Simulation summary

Bi2PtSr6(10-10) (space group P-62m) (7.6-Å-thick slab) was studied in optPBE-vdW (remark: doubtful: it includes the strain energy of another functional's geometry), where its surface energy equals 0.5 J/m². The As_O defect (4-fold site) in TiCaO3 (space group Imma) (substituted fraction x = 1/24) was studied in PBEsol, where its net spin moment of the cell equals 1 μB and its largest spin moment on one atom equals 0.328 μB. Within r2SCAN+D3(BJ)-ATM+SOC, NbTa2AsP2(110) (space group Amm2) (9.5-Å-thick slab) is found to have a density of states within about 0.2 eV of the Fermi level of 0.405 states/eV per atom. Fe2LaPN(100) (space group Cmcm) (7.5-Å-thick slab) was studied in r2SCAN+rVV10, where its surface energy equals 2.1 J/m². TlF3(010) (space group Pnma) (7.1-Å-thick slab) was studied in r2SCAN, where its surface energy equals 0.3 J/m². Within HSE06, Bi3La (space group I4/mmm) (remark: doubtful: it includes the strain energy of another functional's geometry) is found to have a formation energy of -0.6 eV per atom. Within HSE06, Ga4PAs3 (space group P-4m2) is found to have a calculated widest gap near the Fermi level of 1.688 eV and a calculated gap between filled and empty levels of 1.688 eV. Experimentally, Ga4PAs3 (alloy, F-43m) has a band gap of 1.72 eV (film, photoluminescence). The He_i^{0} defect in PdCaAs2 (space group P2_1/m) (32-atom supercell, referenced to the pure elements) was studied in PET-OMat-S (machine-learned potential), where its formation energy equals 0.8 eV. In2Ag2SeTe3 (space group C2) was studied in HSE06, where its calculated widest gap near the Fermi level equals 0.980 eV and its calculated gap between filled and empty levels equals 0.980 eV. A (100)-oriented slab of W8Nb (thickness ≈ 10 Å, Mo substituted for the outermost W) was studied in vdW-DF-C09 (remark: doubtful), where its density of states within about 0.2 eV of the Fermi level equals 0.907 states/eV per atom. Within HSE06, the In_Ga defect (site 1 of 3) in Ga4ZnAu3La2 (space group P-4m2) (substituted fraction x = 1/16) is found to have a density of states within about 0.4 eV of the Fermi level of 0.367 states/eV per atom. Within MACE-MPA-0 (machine-learned potential), Sr6Te5Se (space group C2/m) is found to have a formation energy of -1.8 eV per atom. The (11-20) surface of Ag3Cu2Al3 (space group R3m) (5.7 Å film) was studied in LDA (remark: doubtful: it includes the strain energy of another functional's geometry), where its surface energy equals 1.3 J/m². The Pt_Ag defect in AgAu5 (space group P-6m2) (substituted fraction x = 1/4) was studied in rMS-RPBEl (remark: doubtful: it includes the strain energy of another functional's geometry), where its substitution energy equals 0.2 eV. The V_Cl^{0} defect in InBa3Se4Cl (space group I4/mcm) (36-site supercell) was studied in HSE06 (remark: doubtful: the result may owe much to the strain of another method's geometry), where its calculated widest gap near the Fermi level equals 2.659 eV, its net spin moment of the cell equals 1 μB and its largest spin moment on one atom equals 0.026 μB. Within PET-OMAD-S (machine-learned potential), the V_Al^{0} defect (next to 10 Al and 2 Ti) in Al6Ti (space group C2/m) (Ti-rich environment, 56 atoms per supercell) is found to have a formation energy of 1.3 eV. Co substituting for Cr (next to 1 Cr, 1 Se and 5 Te) in Cr5Te6Se2 (space group C2/m) (1 in 10) was studied in PBEsol, where its density of states within about 0.4 eV of the Fermi level equals 0.463 states/eV per atom, its spin polarisation near the Fermi level equals 53.31 %, its net spin moment of the cell equals 25.45 μB and its largest spin moment on one atom equals 2.909 μB. Ag4B4TeSSe6 (space group P1) was studied in PBEsol, where its onset of strong absorption (10 per μm) equals 2.335 eV, its reflectance at 589 nm equals 35.18 %, its refractive index at 589 nm equals 3.909, its extinction coefficient at 589 nm equals 0.154, its refractive index at 193 nm equals 1.995 and its extinction coefficient at 193 nm equals 1.985. V5Ti (space group Cmmm) was studied in r2SCAN, where its density of states within about 0.2 eV of the Fermi level equals 1.611 states/eV per atom. Within HSE06, MnP-type IrSi(010) (4.9-Å-thick slab) (remark: doubtful: it includes the strain energy of another functional's geometry) is found to have a surface energy of 2.2 J/m². Within MACE-MPA-0 (machine-learned potential), the Au_Ni defect in Pb3NiY5 (space group P6_3/mcm) (substituted fraction x = 1/4) is found to have a substitution energy of -0.9 eV. Al3Ti (space group I4/mmm) was studied in rSCAN, where its density of states within about 0.4 eV of the Fermi level equals 0.360 states/eV per atom. Within SevenNet-0 (machine-learned potential), Nb3Ti2N5(110) (space group I4/mmm) (6.5-Å-thick slab) is found to have a surface energy of 0.9 J/m². The Sb_Pt defect in a sheet of PtSnHfS6 (substituted fraction x = 1/4) was studied in LDA (remark: doubtful), where its work function equals 6.0 eV. Ag3W5 (space group Immm) was studied in r2SCAN+SOC, where its formation energy equals 0.7 eV per atom. A (010)-oriented slab of Rh5V (thickness ≈ 11 Å, Ir substituted for the outermost Rh) was studied in PBEsol, where its density of states within about 0.2 eV of the Fermi level equals 0.989 states/eV per atom. NiCo2W3Ti6 (space group Cmmm) was studied in EAM (force field), where its transverse speed of sound in a polycrystal equals 2.663 km/s and its elastic Debye temperature equals 355.5 K. Within PET-OMAD-S (machine-learned potential), BiCaKI6 (space group P312) is found to have a bulk modulus of 10 GPa. A (100) film of Fe3Ir8 (about 8 Å thick ({510} on the underlying cubic axes), with Co for the outermost Ir) was studied in HSEsol, where its density of states within about 0.2 eV of the Fermi level equals 0.539 states/eV per atom, its spin polarisation near the Fermi level equals 4.46 % and its largest spin moment on one atom equals 3.560 μB. Pt2La3Ge4 (space group C2/m) was studied in PET-OMat-S (machine-learned potential), where its shear modulus (Hill average) equals 38.90 GPa, its Young's modulus (Hill average) equals 100.7 GPa and its Poisson's ratio (Hill average) equals 0.294. Within PBEsol+D3(BJ), the In_i^{0} defect in In3Sr9O2 (space group P-3m1) (28-atom supercell, referenced to the pure elements) (remark: doubtful: it includes the strain energy of another functional's geometry) is found to have a formation energy of 1.8 eV. RhAsTe (space group P2_13) was studied in BEEF-vdW, where its bulk modulus equals 107 GPa.